Simulation summary

crystal; space group; system; functional; remark; result; experimental value
Ga6 La1; C2/m, No. 12; -; r2SCAN meta-GGA; -; cell volume per atom 20.4 Å³ per atom; -
Co3 Pd1; R-3m, No. 166; -; r2SCAN meta-GGA; -; "shear modulus 90 GPa; Young's modulus of elasticity 235 GPa"; -
Cu5 Nb4 O4 Rb7 Te12; P4_2/mcm, No. 132; -; r2SCAN meta-GGA; -; net magnetic moment μ 0.00 Bohr magnetons per atom; -
Ag1 Ba1 Ca1 O5 Sm1; Pmc2_1, No. 26; -; r2SCAN meta-GGA; -; enthalpy of formation -2.48 eV atom⁻¹; -
Ac1 Mg4 N12 Na1 Zn12; P1, No. 1; -; r²SCANh; -; enthalpy of formation -0.30 eV atom⁻¹; -
Au1 Cs2 I5 Pd1; P4/mmm, No. 123; -; r2SCAN meta-GGA; -; bulk modulus B 20 GPa; -
NiH4As2O8; P2/c; -; r²SCAN+U; -; "highest magnetic moment on any atom 1.74 μ_B; μ_0M_s 0.00 T; energy of the lowest non-ferromagnetic order relative to the ferromagnetic state -3 meV per magnetic atom"; -
molybdenum trioxide; Cc, No. 9; -; DD-r²SCANH with spin-orbit coupling; -; difference between the lowest direct and fundamental band gaps (E_dir − E_g) in DD-r2SCANH 0.17 eV; -
Al1 Li1 Mg1 O6 Te1; R3, No. 146; -; r2SCAN meta-GGA; -; enthalpy of formation -2.29 eV atom⁻¹; -
(001) Bi1 Ru4 Zr3 surface; P4/mmm, No. 123; -; RPBE; on (001), next to Ru and Zr; "dissociation barrier of adsorbed N2 (RPBE) 1.11 eV; DFT-RPBE N2 dissociation barrier starting from the gas-phase molecule 0.52 eV; RPBE dissociative adsorption energy of N2 (adjacent fragments) -0.76 eV; RPBE energy of the N2 dissociation transition state relative to the gas-phase molecule and clean surface 0.52 eV"; -
Ga1 Sc1 Se1 Te2; Pnma, No. 62; -; r2SCAN meta-GGA; -; cell volume per atom 29.4 Å³ per atom; -
Al1 Ge2 Ir2 Pd1 Te3; P2_1/c, No. 14; -; r²SCAN+rVV10; -; ΔE vs. competing phases 58 meV per atom; -
B2 Cs2 Ga2 O7; C222_1, No. 20; temperature: 1200; PET-MAD corrected by r²SCAN, by classical dynamics; -; mean linear thermal expansion coefficient from 300 to 1200 K by molecular dynamics with a DFT-corrected potential 16.2 ×10⁻⁶ K⁻¹; -
Au1 Lu12 O28 Ta3; P2, No. 3; -; r²SCANh; -; calculated E_g 2.47 eV; -
(001) Br1 I4 Pb2 Rb1 surface; C2/m, No. 12; -; band alignment in G0W0 (on r²SCAN's bands); about 1.5 eV more on a face of like energy; "E_vac − E_VBM at the G0W0 level 6.28 eV; E_vac − E_CBM (G_0W_0) 2.85 eV; O₂/H₂O redox energy at pH 7 relative to the G0W0 quasiparticle VBM 1.03 eV"; -
(001) Mg7 Mo16 O56 Ru1 surface; P1, No. 1; -; r2SCAN meta-GGA; -; E_surf 0.24 J/m2; -
Ba2 Cs2 O4 Sr1; R-3m, No. 166; -; HSE06 hybrid DFT; -; calculated E_g 2.64 eV; -
Co1 Fe2 Nb2 Si1; Cmcm, No. 63; -; r2SCAN meta-GGA; -; "shear modulus 106 GPa; Young's modulus of elasticity 268 GPa"; -
Ba2CaB2N4; C2/m; (110) surface; r²SCAN+rVV10; -; E_surf 0.88 J/m2; -
(0001) magnesium tellurite surface; P6_322, No. 182; -; r²SCAN+rVV10; -; E_surf 0.13 J/m2; -
Ba1 Bi2 Ru2 Zr4; P4/mmm, No. 123; -; r2SCAN meta-GGA; -; "ρ 8.04 g cm⁻³; ΔE vs. competing phases 81 meV per atom; cohesion energy 5.29 eV atom⁻¹; N(E_F) 0.61 per eV per atom"; -
Tl4TiO4; I-4; (211) surface; r²SCAN+rVV10; -; E_surf 0.44 J/m2; -
Fe1 Hf1 Mo18 Ni1 S41 Ti2; P1, No. 1; -; r2SCAN meta-GGA; -; "shear modulus 29 GPa; Young's modulus of elasticity 73 GPa"; -
calcium orthotellurate; R-3, No. 148; -; derived from HSE06, and from the study of self-trapping (r²SCAN, with the carrier's self-interaction removed), with any spin-orbit correction; -; calculated bandgap with any SOC correction, minus the depth of the electron polaron level 2.77 eV; -
ErTaO4; C2/c; -; r2SCAN meta-GGA; -; enthalpy of formation -3.59 eV atom⁻¹; -
C1 N1 Ti3; P3_112, No. 151; -; r2SCAN meta-GGA; -; cell volume per atom 11.7 Å³ per atom; -
Ag18 F36 Gd1 Rh5; P-1, No. 2; -; r2SCAN meta-GGA; -; cell volume per atom 14.0 Å³ per atom; -
La1 Ni4; R-3m, No. 166; -; DFT (PBEsol); -; "ρ 8.65 g cm⁻³; ΔE vs. competing phases 32 meV per atom; N(E_F) 0.87 per eV per atom"; -
Mg2 Se4 Sn1; Fd-3m, No. 227; interstitial silver atom; r²SCAN+rVV10; -; change in total magnetization of the cell upon insertion of one Ag atom 0.00 μ_B; -
quadruple perovskite YCu3Fe4O12; Im-3, No. 204; -; r²SCAN+U; -; cell volume per atom 10.0 Å³ per atom; volume = 9.76 Å³/atom (300 K, diffraction)
As4 La1 Li6 Y1; P-3m1, No. 164; -; the study of doping limits (r²SCAN, against HSE06's band edges); -; n-type doping limit below the CBM -0.59 eV; -
(210) β-silver gallium oxide surface; -; -; r2SCAN meta-GGA; may be polar; E_surf 1.03 J/m2; -